First-principles data

| formula | space group | case | functional | remark | result | expt. |
|---|---|---|---|---|---|---|
| Sn2PtSe6 | P-31m | -0.75% biaxial strain in the (0001) plane | r2SCAN+rVV10 | - | lattice constant a 6.490 Å; lattice constant c 6.168 Å; density 6.689 g/cm³; mean distance to the nearest neighbour 2.554 Å; shortest distance from Pt to its first shell of neighbours 2.514 Å; longest distance from Pt to its first shell of neighbours 2.514 Å | - |
| orthorhombic BaZnTe2O7 | Ama2 | - | r2SCAN | - | lattice constant a 5.560 Å; lattice constant b 15.40 Å; lattice constant c 7.322 Å; density 6.037 g/cm³; mean distance to the nearest neighbour 1.994 Å; shortest distance from Ba to its first shell of neighbours 2.804 Å | a = 5.55, b = 15.316, c = 7.31 Å (296 K, diffraction, on the paper's own axes) |
| tetragonal Cu4TiS4 (copper titanium sulfide) | I-42m | - | HSE06 | - | lattice constant a 5.475 Å; lattice constant c 10.64 Å; density 4.482 g/cm³; mean distance to the nearest neighbour 2.307 Å; mean distance from S to its 5 nearest neighbours 2.336 Å | - |
| orthorhombic YAlO3 (yttrium aluminum oxide) | Pmc21 | - | r2SCAN | - | lattice constant a 3.470 Å; lattice constant b 5.696 Å; lattice constant c 5.534 Å; density 4.975 g/cm³; mean distance to the nearest neighbour 1.915 Å | YAlO3 (perovskite, Pnma): density 5.37 g/cm³ (single crystal) |
| orthorhombic PdSe2 (palladium selenide) | Pbca | -2% uniaxial strain along [100] | PBEsol | - | lattice constant a 6.211 Å; lattice constant b 6.026 Å; lattice constant c 6.193 Å; density 7.575 g/cm³; mean distance to the nearest neighbour 2.477 Å; shortest distance from Pd to its first shell of neighbours 2.534 Å | PdSe2 (Pbca): a = 5.741, b = 5.866, c = 7.691 Å (powder, on the paper's own axes); unstrained PdSe2 (distorted pyrite-type orthorhombic, Pbca): density 6.77 g/cm³ |
| trigonal HfZrTiS6 (hafnium zirconium titanium sulfide) | P312 | - | r2SCAN+D3(BJ) | - | lattice constant a 6.190 Å; lattice constant c 5.808 Å; density 4.394 g/cm³; mean distance to the nearest neighbour 2.467 Å; mean distance from S to its 3 nearest neighbours 2.509 Å | - |
| rhombohedral InAl3As2Sb2 | R3m | at 3 GPa | HSE06 | - | lattice constant a 4.201 Å; lattice constant c 41.22 Å; density 4.658 g/cm³; mean distance to the nearest neighbour 2.533 Å; shortest distance from As to its first shell of neighbours 2.420 Å; longest distance from As to its first shell of neighbours 2.616 Å | - |
| tetragonal InGaAl2N4 (indium gallium aluminum nitride) | I-42m | +1.2% biaxial strain in the (001) plane | r2SCAN | - | lattice constant a 4.620 Å; lattice constant c 8.935 Å; density 5.129 g/cm³; mean distance to the nearest neighbour 1.950 Å; shortest distance from Al to its first shell of neighbours 1.916 Å; longest distance from Al to its first shell of neighbours 1.916 Å | - |
| tetragonal Cr-Mn-Ga compound Cr3MnGa2 | P4mm | - | r2SCAN | - | lattice constant a 2.912 Å; lattice constant c 8.507 Å; density 8.063 g/cm³; mean distance to the nearest neighbour 2.431 Å | - |
| monoclinic Sr6Te2S3Se | C2 | - | r2SCAN | - | lattice constant a 7.742 Å; lattice constant b 13.41 Å; lattice constant c 7.697 Å; density 4.207 g/cm³; mean distance to the nearest neighbour 3.054 Å; β of the conventional cell 109.1 ° | - |
| orthorhombic BaCdF4 (barium cadmium fluoride) | Cmc21 | - | r2SCAN | - | lattice constant a 4.390 Å; lattice constant b 15.93 Å; lattice constant c 5.875 Å; density 5.267 g/cm³; mean distance to the nearest neighbour 2.268 Å; mean distance from Ba to its 9 nearest neighbours 2.772 Å | - |
| half-Heusler HfCoBi | F-43m | - | r2SCAN | - | lattice constant a 6.151 Å; density 12.74 g/cm³; mean distance to the nearest neighbour 2.663 Å | - |
| rhombohedral Li2TaBiO6 (lithium tantalum bismuth oxide) | R3 | - | HSE06 | - | lattice constant a 5.202 Å; lattice constant c 13.97 Å; density 7.606 g/cm³; mean distance to the nearest neighbour 1.970 Å | - |
| moissanite-6H (SiC) | - | at 2.5 GPa | r2SCAN | - | lattice constant a 3.067 Å; lattice constant c 15.05 Å; density 3.260 g/cm³; mean distance to the nearest neighbour 1.878 Å; shortest distance from Si to its first shell of neighbours 1.877 Å; longest distance from Si to its first shell of neighbours 1.886 Å | SiC (6H, P63mc): density 3.22 g/cm³ (ceramic, commercial pressure-densified, proprietary additives); SiC (hexagonal, P63mc) at ambient pressure: a = 3.081, c = 15.1 Å (long-period hexagonal polytype, not 2H wurtzite) |
| Ti3MoCu2 | P4/mmm | - | r2SCAN | - | lattice constant a 3.162 Å; lattice constant c 8.885 Å; density 6.855 g/cm³; mean distance to the nearest neighbour 2.657 Å; mean distance from Cu to its 14 nearest neighbours 2.857 Å | - |
| trigonal Hf2SnSe6 (hafnium tin selenide) | P-3m1 | +0.5% biaxial strain in the (0001) plane | HSE06+D3 | - | lattice constant a 3.782 Å; lattice constant c 19.00 Å; density 6.698 g/cm³; mean distance to the nearest neighbour 2.676 Å; shortest distance from Hf to its first shell of neighbours 2.669 Å; longest distance from Hf to its first shell of neighbours 2.670 Å | - |
| cubic SiH4 | I-43m | - | HSE06+D3 | doubtful: two programs disagree under rev-vdW-DF2 | lattice constant a 5.202 Å | - |
| monoclinic ZnTeO4 | P2/c | at 12 GPa | HSE06 | - | lattice constant a 4.593 Å; lattice constant b 5.516 Å; lattice constant c 4.944 Å; density 6.824 g/cm³; mean distance to the nearest neighbour 1.887 Å; shortest distance from Zn to its first shell of neighbours 1.985 Å | - |
| monoclinic N | C2/c | -2% uniaxial strain along [001] | rev-vdW-DF2 | - | lattice constant a 6.218 Å; lattice constant b 4.147 Å; lattice constant c 6.846 Å; density 1.106 g/cm³; mean distance to the nearest neighbour 1.108 Å; shortest distance from N to its first shell of neighbours 1.108 Å | unstrained N2 (cubic, Pa-3): density 1.035 g/cm³ (4.35 K, X-ray) |
| monoclinic ordered Sn0.5Ge0.5 | C2/m | - | r2SCAN | - | lattice constant a 14.30 Å; lattice constant b 4.335 Å; lattice constant c 7.519 Å; density 5.530 g/cm³; mean distance to the nearest neighbour 2.562 Å; β of the conventional cell 99.68 ° | - |
| SnTe2 | P-3m1 | - | rVV10 | - | lattice constant a 4.448 Å; lattice constant c 5.756 Å; density 6.297 g/cm³; mean distance to the nearest neighbour 3.118 Å | - |
| triclinic Al4Te3SeAt4 | P1 | at 1 GPa | HSE06+D3 | - | lattice constant a 8.031 Å; lattice constant b 8.127 Å; lattice constant c 8.397 Å; density 5.598 g/cm³; mean distance to the nearest neighbour 2.551 Å; shortest distance from Al to its first shell of neighbours 2.456 Å | - |
| tetragonal NaPtPS4 | I4/mcm | at 0.5 GPa | r2SCAN | - | lattice constant a 7.233 Å; lattice constant c 12.43 Å; density 3.855 g/cm³; mean distance to the nearest neighbour 2.243 Å; shortest distance from Pt to its first shell of neighbours 2.329 Å; longest distance from Pt to its first shell of neighbours 2.329 Å | - |
| wurtzite AlN | P63mc | -2.25% biaxial strain in the (11-20) plane | r2SCAN | - | lattice constant a 3.067 Å; lattice constant c 4.867 Å; density 3.371 g/cm³; mean distance to the nearest neighbour 1.865 Å; shortest distance from Al to its first shell of neighbours 1.865 Å; longest distance from Al to its first shell of neighbours 1.877 Å | unstrained AlN (hcp, P63mc): a = 3.11, c = 4.975 Å; unstrained AlN (hexagonal, P63mc): density 3.26 g/cm³ (theoretical) |